compound; symmetry; system; measured; method; remark; result
orthorhombic Ag2SO4; Fddd; -; formation enthalpy -715 kJ/mol, or -1.06 eV/atom (orthorhombic, 298 K); optB86b-vdW; -; heat of formation -0.90 eV atom⁻¹
Ga4GePb4S12; P-42_1c; -; band gap 2.35 eV (optical spectrum); HSEsol; -; computed Eg^dir 3.10 eV
rutile MgF2; P42/mnm; -; electronic permittivity 1.9 (rutile); BLYP; -; high-frequency dielectric constant 1.99
skutterudite CoSb3; -; -; shear modulus 60 GPa (skutterudite, 298 K, 99% dense), Young's modulus 148 GPa (ultrasound and nanoindentation), Poisson's ratio 0.23 (skutterudite, 298 K, 99% dense); HSE06; -; "aggregate shear modulus 69.6 GPa; Young's modulus of a randomly oriented polycrystal 167 GPa; orientation-averaged Poisson's ratio 0.203; c11 209 GPa; c12 36.7 GPa; c13 36.7 GPa"
scheelite-type MoO4Sr; -; on the r2SCAN structure; -; diffusion Monte Carlo; -; E_coh 5.76 eV atom⁻¹
wulfenite (PbMoO4); I41/a; -; -; PBE0; -; computed VBM–CBM gap 4.70 eV
bixbyite In2O3; Ia-3; -; a = 10.117 Å (cubic bixbyite, single crystal, flux-grown); BEEF-vdW; -; lattice parameter a 10.322 Å
pyrite-type MnTe2; -; -; ordered moment 5 μB (pyrite, for Mn); PBE+D3; D3 may have made this false; spin magnetic moment μS on the manganese atom 2.57 μB
α-Cd3P2; P42/nmc; -; formation enthalpy -24 kcal/mol; HSE06; -; heat of formation -0.13 eV atom⁻¹
TaPt3; P21/m; -; -; MACE-MPA-0 (a learned potential that was trained on PBE), at its own relaxed structure and not DFT's; -; heat of formation -0.72 eV atom⁻¹
beta-Ga2Se3; -; on the r2SCAN structure; band gap 1.98 eV (β, 300 K, electrical); G₀W₀@r²SCAN, plus r²SCAN's shift by spin-orbit coupling; -; computed Eg^dir 2.41 eV
double perovskite La2MgO6Ti; -; -; -; BLYP; -; high-frequency dielectric constant 5.06
AuI; P4_2/ncm; -; volume 32.48 Å³/atom (diffraction); RPBE; it relaxed far from the starting structure; volume per atom 57.8 Å^3/atom
V2CAs; P63/mmc; -; -; LDA; -; volume per atom 11.3 Å^3/atom
rocksalt HLi; -; -; zone-centre TO phonon 588 cm⁻¹ (7Li isotope, infrared transmission); HSEsol; -; TO phonon frequency at Γ 628 1/cm
K4Ge(P2S6)2; C2/c; -; -; r2SCAN; -; heat of formation -0.79 eV atom⁻¹
B3Ca4GdO10; Cm; -; -; rVV10; -; heat of formation -3.18 eV atom⁻¹
zircon-type O4VYb; -; -; highest zone-centre phonon 898 cm⁻¹ (Raman); PBE; without LO-TO splitting; highest-frequency Γ mode without LO–TO splitting 866 1/cm
cubic Laves phase Mo2Zr; -; -; formation enthalpy -17.4 kJ/mol (powder, high-temperature direct synthesis calorimetry); revPBE+D3; -; heat of formation -0.10 eV atom⁻¹
NbF5; C2/m; -; -; r²SCAN+rVV10; -; E_coh 5.23 eV atom⁻¹
Ba8S15Sn4; Pca2_1; -; -; B3LYP; -; heat of formation -1.68 eV atom⁻¹
B2 GaRu; Pm-3m; -; -; r2SCAN; -; E_coh 4.88 eV atom⁻¹
columbite MnNb2O6; -; -; a = 14.424, b = 5.761, c = 5.084 Å (diffraction, on the paper's own axes); LDA; -; "lattice parameter a 14.052 Å; unit-cell parameter b 5.628 Å; c 5.002 Å"
Ni; -; -; a = 3.517 Å (fcc); r²SCANh; -; lattice parameter a 3.478 Å